First-principles data

Calculations on K$_2$TlGdI$_6$ in C2, no. 5 with HSE06 yield a computed band gap of 3.93 eV.
With r2SCAN, we obtain for ZrIn$_3$ in I4/mmm, no. 139 a computed band gap of 0.00 eV.
Calculations on Hg$_2$CdSe$_2$S in Cmc2$_1$, no. 36 with HSE06 yield a computed band gap of 0.62 eV.
With HSE06, we obtain for MgMnTe$_2$ in R-3m, no. 166 a computed band gap of 0.87 eV.
Calculations on bismuth telluride (Bi$_2$Te$_3$) in R-3m, no. 166 with HSE06+D3 yield a computed band gap of 0.63 eV. Experiment gives it a band gap of 0.13 eV (298 K).
Calculations on PtTh$_3$Te$_2$ in P4/mmm, no. 123 with HSE06 yield a computed band gap of 0.00 eV.
With HSE06, we obtain for TlSr$_2$BiO$_6$ in C2/m, no. 12 a computed band gap of 1.03 eV.
With HSE06, we obtain for Ca$_2$BiF in P2$_1$/c, no. 14 a computed band gap of 1.47 eV.
Calculations on LiCuAl$_2$Se$_4$ in I-4, no. 82 with r2SCAN yield a computed band gap of 2.24 eV.
Calculations on GaAl$_2$N$_3$ in Cm, no. 8 with an optimally tuned hybrid with spin-orbit coupling yield a computed band gap of 5.32 eV. When GaAl2N3 (alloy, P63mc) is measured, the band gap is 4.87 eV (film, optical transmittance and reflectance).
Calculations on TlCaZrF$_7$ in Cmcm, no. 63 with an optimally tuned hybrid with spin-orbit coupling yield a computed band gap of 8.97 eV.
With HSE06, we obtain for NaNb$_3$O$_6$ in Immm, no. 71 a computed band gap of 0.16 eV.